Computed values

With DFT (r2SCAN), we obtain for Li2Ga5 (P4/mbm, no. 127) a formation energy of -0.17 eV per atom.
When unstrained Sb2SeTe2 (R-3m) is measured, the band gap is 0.34 eV (296 K, optical transmission). With HSE03, we obtain for Sb2SeTe2 (C2/m, no. 12) ((001) in-plane biaxial strain of +1.5%) a theoretical band gap of 0.24 eV.
Calculations on Sr3TiCr2O9 (P-3m1, no. 164) with PBE+U yield a formation energy of -2.89 eV per atom.
When EuPb3 (Pm-3m) is measured, a = 4.918 Å. With DFT-PBEsol, we obtain for EuPb3 (Pm-3m) (remark: not the ground state) a density of 11.26 g/cm³, a mean distance to the nearest neighbour of 3.429 Å, a lattice constant a of 4.850 Å and a mean distance from the Eu site to its 12 nearest neighbours of 3.429 Å.
Calculations on CdZnO2 (P4/mmm) with DFT-PBEsol (remark: doubtful) yield a density of states within about 0.2 eV of the Fermi level of 0.048 states/eV per atom.
With PET-OMat-S (machine-learned potential), we obtain for CdSbAlS4 (I-4) a volume of 26.3 Å³ per atom.
Calculations on ordered W0.5Mo0.5Ge0.5Si1.5 (P4mm, no. 99) ((001) in-plane biaxial strain of +3.6%) with LAK yield a density of states within about 0.4 eV of the Fermi level of 0.100 states/eV per atom.
With DFT-PBEsol, we obtain for KCr3O8 (C2/m, no. 12) (uniaxial [001] strain of -1%) (remark: doubtful: the gap is so narrow that the bands may be inverted) a hole mass (harmonic mean over directions) of 2.316 m_e.